Calculated properties

With PBE+D3(BJ), we obtain for CdHgBr2I2 in P-4m2 (+3% biaxial strain in the (001) plane) (remark: without LO-TO splitting) a top optical phonon of 160 cm⁻¹. With MEAM (force field), we obtain for dhcp aluminum in P6₃/mmc ((0001) plane strained biaxially by +2%) (remark: without LO-TO splitting) a top optical phonon of 314 cm⁻¹. Calculations on ordered Al₀.₅In₀.₅Sb in P4̄m2 ([001] axis strained by +1.5%, remaining dimensions unchanged) with LDA (remark: without LO-TO splitting) yield a top optical phonon of 309 cm⁻¹. With PBE, we obtain for CdSb₂ in Pna2₁ (remark: without LO-TO splitting) a top optical phonon of 174 cm⁻¹. With GFN1-xTB (tight binding), we obtain for As₂Ga₂InP in P3m1 (uniaxial strain ε = +2% along [112̄0]) (remark: without LO-TO splitting) a top optical phonon of 331 cm⁻¹. Calculations on CaPd₂Si₂ in I4/mmm with SevenNet-l3i5 (machine-learned potential) (remark: without LO-TO splitting) yield a top optical phonon of 378 cm⁻¹. As measured, SrC2 (I4/mmm) has a highest zone-centre phonon of 1852 cm⁻¹ (Raman). Calculations on tetragonal SrC2 in I4/mmm with PBE (remark: without LO-TO splitting) yield a top optical phonon of 1856 cm⁻¹. With PBEsol, we obtain for Hg3NF3 in Pm-3m (remark: without LO-TO splitting) a top optical phonon of 314 cm⁻¹.